Computed values

Formula	Symmetry	Case	Functional	Remark	Result	experiment
millerite (NiS)	R3m	Cu substituting for Ni, 16.7% Cu	GGA-PBEsol	-	lattice constant a 9.456 Å; lattice constant c 3.133 Å; mean distance from the doped site to its 7 nearest neighbours 2.403 Å; change in volume per atom 2.132 %	-
ordered RuGe0.25Si0.75	R3, #146	-	AM05	-	calculated gap between filled and empty levels 0.179 eV	-
TaNbO5	Pmc2_1, #26	-	GGA-PBEsol	doubtful	hole mass (harmonic mean over directions) 5.046 m_e	-
ordered TiSi0.5Ge0.5	C2/m, #12	-	PET-OMat-S (machine-learned potential)	without LO-TO splitting	highest zone-center phonon frequency 359 cm⁻¹	-
InAl2P3	P3m1	neutral Al vacancy (site 2 of 2), 24-atom cell	PBE+D3	doubtful	net spin moment of the cell 1.072 μB	-
Cu2O	Pn-3m	-	SevenNet-l3i5+D3(BJ) (machine-learned potential)	-	formation energy -0.33 eV per atom	formation enthalpy -168.6 kJ/mol (cubic)
zinc-blende gallium monophosphide	-	(110) surface, 3.9-Å-thick slab	GGA-PBEsol	-	ionization potential 5.63 eV	ionisation energy 6.01 eV ((110) face)
HfSi	-	(100) film, about 14 Å thick	GGA-PBEsol	-	density of states within about 0.2 eV of the Fermi level 0.504 states/eV per atom	-